{"formula": "LN-type ZnSnO3", "xc": "HSE06 hybrid DFT", "theoretical band gap [eV]": 3.20, "expt.": "band gap 3.4 eV"}
{"formula": "LuMg2 Laves phase", "xc": "PBEsol with the coupling to phonons", "electronic specific heat coefficient γ [mJ/(mol K²)]": 8.97}
{"formula": "CsY(CO3)2", "sg": "R-3m, #166", "xc": "HSE06 hybrid DFT", "theoretical direct gap Eg^dir [eV]": 5.79, "mass density [g/cc]": 3.50, "energy relative to the most stable decomposition products [meV atom⁻¹]": -54}
{"formula": "Pt2Ga2Sn", "sg": "P-3m1, #164", "xc": "DFT (PBEsol)", "magnetization M [μ_B/atom]": 0.00}
{"formula": "1T-TiS2", "xc": "r2SCAN+D4", "mass density [g/cc]": 3.18, "energy relative to the most stable decomposition products [meV atom⁻¹]": -28, "expt.": "density 3.22 g/cm³ (hexagonal)"}
{"formula": "Na2TlYO4", "sg": "P2/m, #10", "case": "temperature: 300", "xc": "r2SCAN meta-GGA", "LTC in the direction of easiest heat flow at 300 K from the phonon Boltzmann equation at the r2SCAN level [W/mK]": 5.71, "smallest principal value of the lattice thermal conductivity tensor at 300 K from the Boltzmann transport equation with r²SCAN [W/mK]": 2.59, "ratio of largest to smallest principal lattice thermal conductivity at 300 K from the phonon Boltzmann equation at the r²SCAN level": 2.20, "isotopically pure average lattice thermal conductivity at 300 K (r2SCAN, BTE) [W/mK]": 4.09, "mean phonon Γ/ω (r2SCAN, 300 K) [%]": 3.9, "mean free path above which phonons carry half of the heat at 300 K (Boltzmann transport, r²SCAN) [nm]": 21.0}
{"formula": "Os2AlSi", "sg": "Fm-3m, #225", "xc": "DFT (PBEsol)", "V/N [Å³ per atom]": 12.9}
{"formula": "Y6MoO12", "sg": "R-3, #148", "xc": "r2SCAN meta-GGA", "optical dielectric constant": 4.46, "lowest optical phonon frequency at Γ [cm^-1]": 112, "top of the phonon spectrum at Γ with the LO–TO correction applied [cm^-1]": 761}
{"formula": "Pb2(BO3)F", "sg": "P63/m", "xc": "r2SCAN meta-GGA", "V/N [Å³ per atom]": 16.1, "expt.": "volume 15.75 Å³/atom (296 K, diffraction)"}
{"formula": "BaPbTeO6", "sg": "P312, #149", "xc": "r2SCAN meta-GGA", "magnetization M [μ_B/atom]": 0.00}
{"formula": "Lu4CuTe8", "sg": "Pm, #6", "xc": "r2SCAN+rVV10", "current spin polarization (I_maj − I_min)/(I_maj + I_min) [%]": 0.0, "Fermi velocity (RMS average) [10⁵ m/s]": 12.72, "minimum plasma energy ħω_p over all directions [eV]": 0.13, "ρ0λ [10⁻¹⁶ Ω m²]": 55.3, "ρ0λ along the optimal transport axis [10⁻¹⁶ Ω m²]": 18.8, "largest principal value of ωp [eV]": 6.23}
{"formula": "PdAsS", "sg": "Pnma", "xc": "r2SCAN, from the optical spectrum", "ħω_p (Drude) [eV]": 3.50}
{"formula": "(POBr3)(Br2)3", "sg": "P63", "xc": "r2SCAN+D4", "magnetization M [μ_B/atom]": 0.00}
{"formula": "Ge4As2Te7", "sg": "R-3m, #166", "xc": "r2SCAN+rVV10", "mass density [g/cc]": 6.30, "cohesive energy Ec [eV/atom]": 3.08, "expt.": "density 6.3 g/cm³ (trigonal, X-ray density)"}
{"formula": "rammelsbergite (NiAs2)", "xc": "r2SCAN+rVV10", "mass density [g/cc]": 7.17, "energy relative to the most stable decomposition products [meV atom⁻¹]": -60, "cohesive energy Ec [eV/atom]": 3.98, "DOS(EF) [per eV per atom]": 0.38, "expt.": "density 7.091 g/cm³ (rammelsbergite, X-ray density)"}
{"formula": "LiBa2(BO3)F2", "sg": "P-421m", "xc": "r2SCAN meta-GGA", "formation energy [eV/atom]": -3.24}